DFT results

Q: What does r2SCAN+D3(BJ)-ATM give for triclinic TaNbO5 (#1)?
A: The calculated largest spacing between adjacent energy levels near the Fermi level is 3.144 eV and the calculated occupied-unoccupied gap is 3.144 eV.

Task: estimate the HSE06@PBE result for trigonal Hf2ZrSe6 (#164).
Answer: calculated largest spacing between adjacent energy levels near the Fermi level 0.935 eV and calculated occupied-unoccupied gap 0.935 eV

Q: What does HSEsol give for goethite (HFeO2)?
A: The calculated largest spacing between adjacent energy levels near the Fermi level is 3.222 eV, the calculated occupied-unoccupied gap is 3.222 eV and the largest atomic spin magnetic moment is 4.161 μ_B.
As measured, HFeO2 (Pnma) has an ordered moment of 4.45 μB (powder, for Fe, neutron diffraction).

Q: What does PBE0 give for Br substituting for Te (site 1 of 4) in BiSbSeTe2 (Cm) (1 in 12)?
A: The calculated largest spacing between adjacent energy levels near the Fermi level is 0.423 eV and the calculated occupied-unoccupied gap is 0.000 eV.